Cs2Mg2Te3 (C2/m, #12) was studied in HSE06, where its calculated minimum direct band gap equals 2.59 eV.
K2Zn5As4 (Cmcm, #63) was studied in HSE06, where its calculated minimum direct band gap equals 1.40 eV.
Within HSE06, Ba2LaInSe5 (Cmc21) is found to have a calculated minimum direct band gap of 1.92 eV and a calculated band gap including spin-orbit coupling of 1.81 eV.
Within r2SCAN+rVV10, Ca2Al2O5 (Ima2) is found to have a calculated minimum direct band gap of 4.29 eV.
CdZn3Se4 (I-42m) was studied in HSE06, where its calculated minimum direct band gap equals 2.10 eV. When CdZn3Se4 (alloy, F-43m) is measured, the band gap is 2.46 eV (film, 15 K, photoluminescence).
Within HSE06, β-silver aluminate is found to have a calculated minimum direct band gap of 2.64 eV and a calculated band gap including spin-orbit coupling of 2.35 eV. When it is measured, the band gap is 2.95 eV (powder).
Within HSE06, Bi3Ge6WO18 (P1, #1) is found to have a calculated minimum direct band gap of 2.83 eV.
Ti2Si2O7 (C2/m, #12) was studied in HSE06, where its calculated minimum direct band gap equals 3.18 eV, its D_calc equals 3.62 g/cm3 and its energy above the convex hull of competing phases equals 22 meV/atom.
Within HSE06, ordered CdSe0.2S0.8 (R3m, #160) is found to have a calculated minimum direct band gap of 1.71 eV.
Na3ZrNbSi3O12 (Cc, #9) was studied in HSE06, where its calculated minimum direct band gap equals 4.75 eV.
Within HSE06, CuGaSnSe4 (I-4) is found to have a calculated minimum direct band gap of 1.41 eV.
ZnGaAlO4 (Imma) was studied in HSE06, where its calculated minimum direct band gap equals 5.18 eV.
Within HSE06, La2CoGaO6 (R-3, #148) is found to have a calculated minimum direct band gap of 3.71 eV.
Cu2CdSiS4 (Pc, #7) was studied in HSE06, where its calculated minimum direct band gap equals 2.54 eV and its calculated band gap including spin-orbit coupling equals 2.54 eV. Experiment gives Cu2CdSiS4 (orthorhombic, Pmn21) a band gap of 2.45 eV.
Within HSE06, NbVO5 (P4/nmm) is found to have a calculated minimum direct band gap of 3.08 eV.
Within HSE06, 10H-silicon carbide (P3m1, #156) is found to have a calculated minimum direct band gap of 4.12 eV. Experimentally, SiC (cubic, F-43m) has a smallest direct gap of 6.0 eV (300 K).